Calculated properties

GaSb by PET-OMAD-S (machine-learned potential) (remark: without LO-TO splitting) → top zone-centre optical mode 214 cm⁻¹ [experiment: highest zone-centre phonon = 226 cm⁻¹ (by Raman scattering, on a bulk sample)]
HfZrSnS<sub>6</sub> in Cm, +2% biaxial strain in the (001) plane, other dimensions held by r²SCAN+D3(BJ) → lowest optical-branch frequency at the BZ center (negative for an imaginary mode) 50.22 cm⁻¹
CdMgSSe in R3m, -1.5% biaxial strain in the (0001) plane by PBEsol (remark: doubtful) → static dielectric constant ε<sub>0</sub> 8.5
Ta<sub>2</sub>WTi in Fm-3m by PBEsol (remark: doubtful) → average Fermi velocity 4.721 10⁵ m/s
Mg2OS in Pmmn by HSE06+BSE → n<sub>BSE</sub>(589 nm) 2.285
TiPd in Pmma, on the lattice of TiAg by PBEsol → lowest optical-branch frequency at the BZ center (negative for an imaginary mode) 70.87 cm⁻¹
LaPtGe3 in I4mm, +3% uniaxial strain along [001], other dimensions held by MACE-MPA-0 (machine-learned potential) → total energy per atom referenced to zero strain 7.367 meV/atom, uniaxial tensile stress (negative in compression) 3.686 GPa
CdMnP in P4/nmm by LDA → electronic DOS in a window of about ±0.2 eV centered on the Fermi energy 0.669 states/eV per atom, largest local spin magnetic moment μ<sub>spin</sub> 0.000 μB, electron spin polarization in an energy window around E<sub>F</sub> -29.31 %
Hf<sub>2</sub>Zr<sub>4</sub>TiVN<sub>4</sub> in Imm2 by r²SCAN → crystal density 8.239 g/cm3, mean distance to the closest neighbouring atom 2.153 Å, cell length a 6.404 Å, b-axis lattice constant 7.695 Å, c-axis length 7.171 Å, mean interatomic distance between titanium and its 3 nearest neighbouring atoms 2.095 Å
Ca<sub>2</sub>FeO<sub>3</sub> in P-3m1 by PBEsol → lowest optical-branch frequency at the BZ center (negative for an imaginary mode) 116.2 cm⁻¹
TaZrC in P31m by optB86b-vdW → E<sub>f</sub> -0.57 eV per atom
Mn<sub>2</sub>CrSn in F-43m by SCAN → magnetic moment per atom 2.92 μB/atom